First-principles data

At the DFT-PBE level, the (11-20) facet of Ni₂LaSi (R-3m, No. 166) (6.0 Å film) shows a work function Φ of 3.58 eV.

According to DFT-PBE, a neutral Cu-on-In antisite defect (Cu_In) in InCu₂Ag₃ (P-6m2, No. 187) (24-atom cell, from the pure elements) has an energy of formation of -0.57 eV.

At the DFT-PBE level, the (1 0 0) facet of AlNaGe (P4/nmm, No. 129) (4.2 Å film) (remark: doubtful: the gap is so narrow that the bands may be crossed or inverted) shows a calculated electronic band gap of 0.08 eV.

At the DFT (LDA) level, neutral Li at an interstitial site (Liᵢ) in ordered Zn₀.₂₅Cd₀.₇₅Te (P-43m, No. 215) (32-atom cell) shows a maximum host-atom displacement Δr_max of 0.060 angstrom.

At the DFT (LDA) level, the (0 0 1) facet of NiPdGeSi (P2₁/m, No. 11) (12.0 Å film) (remark: doubtful: it includes the strain energy of another functional's geometry) shows a γ_surf of 1.57 J/m2.

At the r2SCAN+rVV10 level, a Pb substitutional on Bi (Pb_Bi) in BiSnSbTe₄ (R3m, No. 160) (1 in 4) (remark: doubtful: it includes the strain energy of another functional's geometry) shows an energy of substitution of -0.20 eV.

At the DFT-PBE level, SnGe2N4 (Cc) shows a lattice parameter along the a axis of 7.004 angstrom, a lattice constant b of 10.16 angstrom and a lattice constant c of 6.123 angstrom.

According to DFT (LDA), a film with its surfaces parallel to the (100) planes of Ag₃Mg (about 8 Å thick, with Cd for the outermost Mg) (remark: doubtful) has a near-Fermi-level density of states (DOS, window half-width ≈ 0.2 eV) of 0.317 states/eV per atom.

According to DFT (LDA), the (1 0 0) facet of ordered PtGe₀.₅Si₀.₅ (Pmn2₁, No. 31) (3.6 Å film) (remark: doubtful) has a work function Φ of 5.04 eV.

According to DFT-HSE06, a La substitutional on Mg (La_Mg) (site 2 of 2) in ordered Mg₀.₅Zn₀.₅O (P3m1, No. 156) (25% La) (remark: doubtful) has a calculated maximum bandgap in the neighbourhood of the Fermi energy of 1.551 eV, a total spin magnetic moment of the cell of 0.932 μB and a highest spin magnetic moment among all atomic sites of 0.437 μB. In the lab, Mg0.5Zn0.5O (alloy) shows a band gap of 4.5 eV (film).

At the PBE+D3(BJ) level, the (1 0 0) facet of InBAsP (Pmn2₁, No. 31) (7.4 Å film) (remark: doubtful: it includes the strain energy of another functional's geometry) shows a γ_surf of 0.81 J/m2.

At the DFT-PBE level, the neutral Ca vacancy (V_Ca) in chromatite (calcium chromate) (36-atom cell) shows a total spin magnetic moment of the cell of 2 μB and a highest spin magnetic moment among all atomic sites of 0.142 μB.

According to HSE06+D3(BJ), a Ge substitutional on Al (Ge_Al) (site 1 of 5) in Al₅InN₆ (P3m1, No. 156) (20% Ge) has a calculated HOMO-LUMO energy gap ΔEHL of 0.000 eV.

According to DFT-PBE, ZnTe (F-43m) has a mean atomic volume of 29.5 A^3/atom. In the lab, it shows a volume of 28.22 Å³/atom (diffraction).

At the DFT-PBE level, an ultrathin sheet of ordered HfS₀.₇₅Te₀.₂₅Se shows an EA of 4.97 eV.

At the AM05 level, CoMoSi (F-43m, No. 216) shows a highest spin magnetic moment among all atomic sites of 0.329 μB.

At the HSE06@PBE level, Mg₂PbI₆ (Cm, No. 8) shows a calculated electronic band gap of 3.05 eV.

At the GFN1-xTB (tight binding) level, ordered Sn₀.₂₅Si₀.₇₅C (Amm2, No. 38) shows a mean atomic volume of 11.7 A^3/atom.

According to SevenNet-0 (machine-learned potential), the (0 0 1) facet of B1 hafnium nitride (15.9 Å film) has a γ_surf of 1.06 J/m2.

According to PET-MAD-S 1.6 (machine-learned potential), the (100) surface of Ta2WMo2 (C2/m) (6.5 Å film) has a γ_surf of 3.10 J/m2.

At the DFT-PBEsol level, ordered Mg₀.₂₅Zn₀.₇₅S₀.₇₅Se₀.₂₅ (Pm, No. 6) shows a CBM effective mass of 0.17 m_0.

At the DFT-PBEsol level, the (1 1 0) facet of beta-zinc pyrovanadate (C2/m, No. 12) (5.0 Å film) shows an EA of 5.23 eV.

According to DFT-r2SCAN, the (10-11) facet of nickel subsulfide (Ni₃S₂) (R32, No. 155) (8.1 Å film) has a near-Fermi-level density of states (DOS, window half-width ≈ 0.2 eV) of 0.567 states/eV per atom.

At the DFT (LDA) level, the (11-20) surface of Ga3AlPAs3 (R3m) (7.9 Å film) shows an EA of 4.21 eV.